Simulation summary

crystal & symmetry & functional & bulk elastic modulus [GPa] & observed \\
\hline
zinc-blende MgSe & F-43m & DFT (r2SCAN) & 51 & MgSe (Fm-3m): bulk modulus 62.8 GPa (powder, energy-dispersive X-ray diffraction under pressure) \\
Y2TaSbO8 & Cm, monoclinic & MACE-MPA-0 (machine-learned potential) & 112 & - \\
Al2SbBi & P4mm, tetragonal & PBE+D3(BJ) & 31 & - \\
rhombohedral Bi2Se3 & R-3m & PBE+D3(BJ) & 39 & bulk modulus 32.9 GPa (powder, equation-of-state fit) \\
D022 TiAl3 & I4/mmm, tetragonal & DFT (PBE) & 106 & bulk modulus 105.6 GPa (tI8, polycrystal, average of single-crystal constants) \\
ScInN2 & P3m1, trigonal & DFT (PBEsol) & 139 & - \\
GeBi3SbTe7 & P3m1, trigonal & rVV10 & 36 & - \\
rhombohedral CsGeBr3 & R3m, rhombohedral & PET-OMAD-S (machine-learned potential) & 14 & - \\